## VSe, (11-20) film, about 7 Å thick
PBEsol results
remark: not the ground state
DOS within ~0.4 eV of E_F: 1.081 states/eV per atom
spin polarisation in the vicinity of the Fermi level: 42.04 %
largest atomic spin magnetic moment: 1.845 μ_B

## Al2PbGeI2, substitutional indium on the germanium site (In_{Ge}) in a sheet, 1 in 4
PBE results
lattice parameter a: 4.095 angstrom
thickness between the outermost atoms: 8.877 angstrom
average distance from the dopant site to its 6 nearest neighbors: 3.004 angstrom
relative change in area per atom: 1.238 %

## Cd5SeTe4 (R3m), (010) surface, 6.9 Å film
PBE results
surface energy per unit area: 0.22 J/m²

## CuZnSSe (P3m1), (11-20) surface, 3.8 Å film
PBE results
computed energy gap: 0.00 eV

## CrF2 (P21/c), (010) surface, 9.3 Å film
PBEsol results
surface energy per unit area: 0.89 J/m²

## GaAl2P2As (P3m1), (11-20) surface, 5.9 Å film
HSE06@PBE results
electron affinity (EA): 4.88 eV

## TiCo2Hg (Fm-3m, cubic), (110) surface, 8.6 Å film
PBE results
WF: 4.51 eV

## In4Ga3AlN8 (P-4, tetragonal), neutral native nitrogen interstitial (N_{i}), 32-atom cell
PBE results
largest displacement magnitude among host-lattice atoms: 0.820 angstrom

## Ni3Al4 (C2/m, monoclinic)
PBEsol results
mean atomic volume: 12.4 Å^3/atom

## SnGeSe4 (C2/m, monoclinic), sheet, 2 layers
PET-OMAD-S+D3(BJ) (machine-learned potential) results
cleaving energy: 0.65 J/m²

## FeCo2 (P-3m1, trigonal), (0001) surface, 18.5 Å film
LDA results
DOS within ~0.2 eV of E_F: 1.245 states/eV per atom
spin polarisation in the vicinity of the Fermi level: -67.47 %
largest atomic spin magnetic moment: 2.433 μ_B

## NaAlI4 (Pnma, orthorhombic), neutral vacant iodine site (Va_{I}) (site 1 of 3), 24-atom cell
PBEsol results
net μ_spin per cell: 1.005 μ_B
largest atomic spin magnetic moment: 0.178 μ_B

## Be2B, (111) film, about 11 Å thick, with Mn for the outermost Be
PBE results
average nearest-neighbor distance ⟨d_NN⟩: 1.987 angstrom
thickness between the outermost atoms: 9.819 angstrom
first-neighbor distance from a substitutional site to the film's host atoms: 2.052 angstrom

## wurtzite AlP (P63mc), (10-10) surface, 13.3 Å film
LDA results
computed energy gap: 1.62 eV
observed: bulk AlP (F-43m): band gap = 2.42 eV (298 K)

## CdZnCl2Br2 (Cm, monoclinic), sheet, 2 layers
r2SCAN+D3(BJ) results
cleaving energy: 0.21 J/m²

## BeGeAs2 (R3m), (11-20) surface, 3.8 Å film
r2SCAN results
valence band maximum below the vacuum level: 5.56 eV

## Ta3NbN4O4 (P1, triclinic)
PBEsol results
mean atomic volume: 10.6 Å^3/atom

## Pd (Fm-3m, cubic), (111) surface, 13.4 Å film
PBE results
DOS within ~0.2 eV of E_F: 2.174 states/eV per atom

## TiMoSi2 (Imm2, orthorhombic), (100) surface, 7.7 Å film
PBEsol results
surface energy per unit area: 2.27 J/m²

## Cu (Fm-3m, cubic)
rVV10 results
DOS within ~0.4 eV of E_F: 0.283 states/eV per atom

## Al5P3Sb2 (Cm, monoclinic)
PBE results
ΔE_f: -0.41 eV atom⁻¹

## Ti5Ge3 (P63/mcm, hexagonal), substitutional hafnium on the titanium site (Hf_{Ti}) (8-fold site), 1 in 20
PBEsol results
lattice parameter a: 7.521 angstrom
cell length c: 5.183 angstrom
average distance from the dopant site to its 8 nearest neighbors: 2.692 angstrom
change in cell volume per atom: 1.292 %

## NaI3O8 (P-4, tetragonal)
r2SCAN results
ΔE_f: -0.60 eV atom⁻¹

## Sc3AlN4 (C2/m, monoclinic), neutral vacant nitrogen site (Va_{N}) (next to 2 Al and 4 Sc), 48-atom cell, from the pure elements
PET-OMAD-S (machine-learned potential) results
ΔE_f: 3.52 eV

## B31 MnP
PBE results
mean atomic volume: 12.1 Å^3/atom
observed: volume = 12.34 Å³/atom (diffraction)

## wolframite InTaO4, neutral native tantalum interstitial (Ta_{i}), 24-atom cell
PBE results
largest displacement magnitude among host-lattice atoms: 0.396 angstrom

## RhPb2 (I4/mcm, tetragonal), (101) surface, 4.4 Å film
r2SCAN results
DOS within ~0.2 eV of E_F: 0.745 states/eV per atom

## Ca2Pt3O8 (R-3m, rhombohedral)
PBE0@PBE results
computed energy gap: 3.49 eV

## TaNb3O10 (Cm)
r2SCAN results
remark: doubtful: it includes the strain energy of another functional's geometry
ΔE_mix vs. Cmmm Ta2O5 and Cmmm Nb2O5: -0.288 meV atom⁻¹

## Ge2SiN4 (R3m)
PBE results
average high-frequency dielectric constant: 6.431

## BaSrTi2O6 (R3m, rhombohedral)
PBEsol results
mean atomic volume: 12.3 Å^3/atom

## AuGe2, (311) film, about 8 Å thick, with Al for the outermost Ge
PBE results
remark: doubtful
DOS within ~0.2 eV of E_F: 0.438 states/eV per atom